First-principles data

formula; space group; system; method; remark; result; experimental value
Cd2 Hg1 Te3; I-4m2; -; PBE; -; "cell length a 4.701 Å; lattice parameter c 19.81 Å; calculated density 6.133 g cm⁻³; average nearest-neighbor distance 2.869 Å; minimum nearest-neighbour distance 2.867 Å"; -
Ga2 S1 Se1; -; neutral S(Se) center in a sheet, periodic cell with 32 atoms; PBEsol; -; E_vac − E_CBM 3.86 eV; -
α-dititanium trioxide; -; Sn(Ti) center, x_Sn = 25%; GFN1-xTB (tight binding); -; density of electronic states g(E) within roughly 0.4 eV on either side of the Fermi level 0.898 states/eV per atom; -
Cd1 Mg2; Cmcm; Pb(Mg) center (next to 6 Cd and 6 Mg), on 1 of 24 sublattice sites; PBE+D3(BJ); doubtful; density of electronic states g(E) within roughly 0.4 eV on either side of the Fermi level 0.314 states/eV per atom; -
Mo1 Te4 W1; C2/m; sheet, N = 2 layers; PBE; doubtful; electron effective mass m* 0.52 mₑ; -
lanthanum yttriate (LaYO3); P3m1; (11-20) facet, 9.5 Å thick film; PBE; -; "average nearest-neighbor distance 2.256 Å; film thickness t from the outermost nuclear positions 8.000 Å; minimum nearest-neighbour distance 2.140 Å"; -
Bi4AsTe4Cl; C2/m; sheet, 1 layer; PBE+D3(BJ); -; heat of formation -0.16 eV/atom; -
Bi2 Pt3 S2; I2_13; -; PBE; -; density of electronic states g(E) within roughly 0.4 eV on either side of the Fermi level 0.246 states/eV per atom; -
Ti5Nb; Cm; (010) surface, 7.1 Å film; PBE; -; calculated electronic band gap 0.00 eV; -
Ca1 Ge1 Sr1; Pnma; -; PBE; -; "cell length a 8.162 Å; lattice parameter b 4.977 Å; lattice parameter c 9.198 Å"; a = 8.124, b = 4.949, c = 9.184 Å (diffraction, on the paper's own axes)
brannerite-type cadmium metavanadate(010) surface; -; 7.1 Å thick film; PBE; -; E_vac − E_CBM 4.71 eV; -
rock-salt caesium chloride(110) surface; -; 17.5 Å thick film; PBE; -; surface energy σ 0.18 J/m^2; -
Co2 Fe1 Ni2; -; (100) film, thickness: approx. 11 Å, indexing: ordered cell, substitution: Mn for outermost Co; PBEsol; -; "average nearest-neighbor distance 2.429 Å; z_max − z_min of the atomic positions 9.997 Å; nearest-neighbor distance between a substituted site and the rest of the film 2.440 Å"; -
NbWMo; Fmm2; (010) surface, 6.8 Å film; PBE; -; density of electronic states g(E) within roughly 0.2 eV on either side of the Fermi level 1.010 states/eV per atom; -
zinc-blende SiGe; F-43m; (110) surface, 11.8 Å film, hydrogen-capped; HSE06@PBE; -; calculated direct band gap 1.564 eV; -
orthorhombic perovskite lanthanum scandium oxide(001) surface; -; 5.6 Å thick film; PBE; -; E_vac − E_CBM 1.85 eV; -